* T2-Al2C2Mg: PBE hole effective mass m_h* harmonically averaged over directions 0.607 mₑ
* B2 KCl (Pm-3m): PBEsol total (electronic + ionic) dielectric constant 8 [measured: KCl (NaCl type, Fm-3m): static permittivity 4.84]
* C3HfZr2 (I4/mmm), with the lattice vectors of HfTa2C3: PBEsol basal-plane resistivity due to electron-phonon scattering at room temperature 9.789 uOhm cm, phonon-induced electrical resistivity in the c direction at room temperature 9.636 uOhm cm, e-ph coupling constant 0.136, electron mean free path λ (300 K) 33.83 nm
* rhombohedral Al4C3 (R-3m): PBEsol (remark: without LO-TO splitting) highest-frequency Γ mode without LO–TO splitting 858 cm-1 [measured: highest zone-centre phonon 864.4 cm⁻¹ (powder, Raman)]
* wurtzite AlSb (P63mc): PBEsol C13 26.88 GPa, C33 111.0 GPa, C44 22.92 GPa, Hill-averaged Poisson ratio 0.275, estimated Vickers hardness (empirical correlation) 4.306 GPa, longitudinal wave velocity of the polycrystalline aggregate 4.654 km/s [measured: AlSb (F-43m): Poisson's ratio 0.268 (isotropic average of measured elastic constants), Knoop hardness 4 GPa, longitudinal speed of sound 4.85 km/s (298 K)]
* CdHgSeTe (R3m): PBEsol C44 12.16 GPa, Hill-averaged Poisson ratio 0.361, longitudinal wave velocity of the polycrystalline aggregate 3.072 km/s, shear sound speed (polycrystalline) 1.433 km/s, Debye temperature Θ_D from the average sound velocity 152.2 K
* Ti2VCN2 (I4/mmm): PET-MAD-S 1.6 (machine-learned potential) lowest Γ-point phonon frequency excluding acoustic modes (imaginary reported as negative) 174.4 cm-1
* HfTi (P4/mmm): PBEsol bulk modulus 111 GPa